C4H12Br4Se2Te (P21/c): calculated and measured properties

Volume
- calculated, r2SCAN+rVV10: 15.38 Å³/atom
- lab: 15.49 Å³/atom (100 K, diffraction)